Computed values

## scheelite SrWO4 (I41/a), +1.5% uniaxial strain along [110], other dimensions held
SOGGA results
direction-averaged optical dielectric constant: 3.538
direction-averaged n(0): 1.881
experimental value: unstrained SrWO4 (scheelite, I41/a): refractive index 1.8897 (single crystal, at 632.8 nm, in the basal plane, minimum deviation prism)

## LaAgTe (P4/nmm), +0.75% uniaxial deformation along [100]
GGA-PBEsol results
lowest optical phonon frequency at Γ (imaginary shown as negative): 33.41 cm⁻¹

## Zr3Sc3Ru2Pd4 (I4/mmm)
GGA-PBEsol results
remark: without LO-TO splitting
highest phonon wavenumber at q = 0 (without LO–TO splitting): 261 cm⁻¹

## Ti2NbN3 (Immm)
HSE results
V/N: 9.7 Å3/atom

## TaV3S4Se4 (P3m1)
r²SCAN+D3(BJ) results
remark: doubtful
V/N: 19.4 Å3/atom

## W2IrPt (I4/mmm)
RPA@r²SCAN results
formation energy per atom: -0.25 eV/atom

## Ti2N (Pnnm), on the lattice of Zr2N
GGA-PBEsol results
ρ(300 K): 85.5 micro-ohm cm

## Co2NiGe2 (R3m), -0.8% uniaxial deformation along [11-20]
GGA-PBEsol results
density of states N(E) averaged over approximately EF ± 0.2 eV: 0.498 states/eV per atom
E(ε) − E(0): 0.365 meV/atom
uniaxial tensile stress (negative in compression): -1.242 GPa

## Ba2Cu2Cd2S5 (C2/m), -1% uniaxial strain along [001]
r²SCAN+rVV10 results
calculated VBM–CBM gap: 1.54 eV
experimental value: unstrained Ba2Cu2Cd2S5 (C2/m): band gap 2.21 eV (UV-vis diffuse reflectance)

## ordered Mg0.2Zn0.8Se0.2Te0.8 (Imm2), +2.4% uniaxial deformation along [001]
GGA-PBEsol results
remark: doubtful
direction-averaged optical dielectric constant: 8.073
direction-averaged n(0): 2.841

## ZrSSe (P6_3mc)
RPA@r²SCAN results
formation energy per atom: -1.66 eV/atom

## ordered Y3Zn0.5Hg1.5In (I4mm)
PET-OMat-S (machine-learned potential) results
formation energy per atom: -0.49 eV/atom

## KCd2InSe4 (I-42m)
HSE results
remark: doubtful: it relaxed to a cell whose proportions differ from the given one's by over 8%
lowest optical phonon frequency at Γ (imaginary shown as negative): 41.13 cm⁻¹

## K4PdPtH4 (Cmmm)
r²SCAN results
V/N: 20.5 Å3/atom

## LaYSc2Au4Ga4 (C2/m)
r²SCAN results
mean bond length at the Y site for 14-fold coordination: 3.325 Å
mean bond length at the La site for 14-fold coordination: 3.348 Å

## YScZnAg (P4mm)
GGA-PBEsol results
incompressibility: 78 GPa

## Mo2CSi (P6_3/mmc)
mBEEF results
density of states N(E) averaged over approximately EF ± 0.2 eV: 0.572 states/eV per atom

## MgMnNi4Au2N2 (I4/mmm), under biaxial strain of -3% in the (100) plane, other dimensions fixed
HSE03 results
remark: not the ground state
calculated VBM–CBM gap: 0.00 eV

## Mo4ZnSiC2 (P-6m2)
PET-MAD-S 1.6 (machine-learned potential) results
incompressibility: 186 GPa

## ordered Ba2SeBr0.5Cl1.5 (Cm)
PBEsol+D3(BJ) results
remark: doubtful: it includes the strain energy of another functional's geometry
formation energy per atom: -2.39 eV/atom

## Fe8Co2GaSn (I4/mmm)
r²SCAN results
magnetic moment: 2.06 Bohr magnetons per atom

## SrH2PbO2Cl2 (Cm)
PBEsol+D3(BJ) results
reciprocal of the direction-averaged inverse hole effective mass: 1.918 mₑ

## SrNiAlGe2 (I4mm)
BEEF-vdW results
density of states N(E) averaged over approximately EF ± 0.2 eV: 0.369 states/eV per atom

## CoNi2Ga3 (P4/mmm), at 8 GPa
r²SCAN+rVV10 results
density of states N(E) averaged over approximately EF ± 0.2 eV: 0.453 states/eV per atom

## ordered GeS0.4Se0.4Te0.2 (R3m)
GGA-PBEsol results
θD from elastic constants: 280.3 K

## BaSnF4 (Amm2), on the lattice of BaGeF4
DD-r²SCANH results
calculated smallest direct gap: 7.142 eV

## Al6P2As3Sb (P-4m2)
AK13 results
calculated smallest direct gap: 2.210 eV

## blue gold (AuIn2)
GGA-PBEsol results
remark: without LO-TO splitting
highest phonon wavenumber at q = 0 (without LO–TO splitting): 120 cm⁻¹

## Zr8FeNi3 (P422)
HSE results
calculated VBM–CBM gap: 0.00 eV

## KLuSe2 (P-3m1)
r²SCAN results
cell parameter a: 4.086 Å
c lattice constant: 7.807 Å
crystallographic density Dx: 5.472 g cm⁻³
nearest-neighbor distance averaged over all atoms: 2.954 Å
distance from potassium to the closest atom in its first coordination shell: 3.322 Å
maximum first-shell bond length around potassium: 3.322 Å

## InCl2Br (C2/m), sheared by +1.5% between the [010] and [001] axes
HSE06+BSE results
binding energy Eb of the lowest-energy direct exciton: 1.292 eV
optical gap (lowest bright exciton): 3.455 eV
RI at 589 nm (incl. excitons): 2.013

## ordered Zn0.5Hg0.5Se (Cm)
r²SCAN results
reciprocal of the direction-averaged inverse hole effective mass: 0.137 mₑ
ω_max(Γ) of the simulation cell: 206.1 cm⁻¹
E_mix (ref. ZnSe and HgSe, both P63mc): 21.66 meV/atom